Simulation summary

Within r2SCAN meta-GGA, orthorhombic In3CuLa (Fmm2, no. 42) is found to have an atomic volume of 24 Å3/atom. antiperovskite SnCa3O was studied in r2SCAN0, where its atomic volume equals 22 Å3/atom. In the lab, it shows a volume of 22.59 Å³/atom (diffraction). monoclinic SrP2O6 (C2/m, no. 12) was studied in PET-MAD-S 1.6 (machine-learned potential), where its atomic volume equals 11 Å3/atom. When SrP2O6 (P21/c) is measured, the volume is 13.76 Å³/atom (diffraction). Within DFT-LDA, tetragonal ScRbF2BrCl (I4/mmm, no. 139) is found to have an atomic volume of 23 Å3/atom.